Calculated properties

crystal	space group	system	theory	remark	result	expt.
BeCl2	P-3m1	-0.8% uniaxial strain along [1-100]	PBE+D3(BJ)	-	atomic volume 17.3 Å³/atom	unstrained BeCl2 (Ibam): volume = 22.58 Å³/atom (diffraction)
monoclinic ordered SnS1.25Se0.75	Cm, #8	P = 4 GPa	rev-vdW-DF2	-	calculated minimum direct band gap 0.484 eV	SnS1.25Se0.75 (alloy, P-3m1) at ambient pressure: optical gap = 1.71 eV (300 K, piezoreflectance)
cubic NbRu2Al	Fm-3m, #225	-	PBE	-	atomic volume 14.8 Å³/atom	volume = 14.43 Å³/atom (diffraction)
GaGeTe (gallium germanium telluride)	-	two-dimensional structure	MS2	-	E_vac − E_CBM 3.85 eV	-
orthorhombic Hf3Zr4Pb	Pmm2, #25	-	r²SCAN+rVV10	-	mean density of states in a window of roughly ±0.2 eV centred on E_F 0.875 states/eV per atom	-
TiMn3O6	R3	-	LDA	doubtful: it includes the strain energy of another functional's geometry	heat of formation -2.32 eV/atom	-
cubic potassium tantalum oxide	-	uniaxial [110] strain of +3%, laterally clamped	PBEsol	-	average nearest-neighbour interatomic distance 2.172 angstrom; smallest first-neighbour distance of oxygen 1.995 angstrom; longest O bond length in the first coordination shell 2.025 angstrom	-
zinc-blende indium(III) phosphide	-	(001) plane strained biaxially by -1%	LDA	without LO-TO splitting	highest optical phonon frequency at Γ 313 1/cm	unstrained InP (zinc blende (B3), F-43m): highest zone-centre phonon = 306.9 cm⁻¹ (confocal micro-Raman)
tetragonal BaPbTi2O6	P4/mmm, #123	-	PBEsol	-	lattice constant a 3.949 angstrom; unit-cell parameter c 7.886 angstrom; crystallographic density D_x 7.243 g/cm3; average nearest-neighbour interatomic distance 2.130 angstrom; smallest first-neighbour distance of titanium 1.948 angstrom; longest Ti bond length in the first coordination shell 1.995 angstrom	-
WS2 (tungsten disulphide)	-	two-dimensional structure	PBE	-	E_vac − E_VBM 5.57 eV	-
InGa6AlN8	Cm	-1.5% uniaxial strain along [100]	LAK	-	hole conductivity effective mass (directional harmonic mean) 0.690 m_e	-
tetragonal TlHF2	P4/mmm, #123	lattice fixed to that of InHF2	PBE	-	average nearest-neighbour interatomic distance 1.994 angstrom; mean distance d_avg of the 2 nearest atoms from the Tl site 1.852 angstrom	-
orthorhombic ordered CeSi0.5Ge0.5	Pmn2_1, #31	-	SevenNet-l3i5 (machine-learned potential)	-	heat of formation -0.67 eV/atom	-
Ga3In2N5	R-3m	-	PBE	-	heat of formation 0.21 eV/atom	-
monoclinic NaAgLi2H8N4	C2, #5	+2.4% axial strain in the [001] direction	PBEsol	-	longest N bond length in the first coordination shell 1.040 angstrom; strain averaged over the two transverse directions -0.781 %	-
orthorhombic K2MnS2	Ibam, #72	-	PBEsol	not the ground state	largest local magnetic moment (spin contribution) 4.451 μB	ordered moment = 2.279 μB (orthorhombic K2MnS2 type, single crystal, for Mn, 4 K, single-crystal neutron diffraction)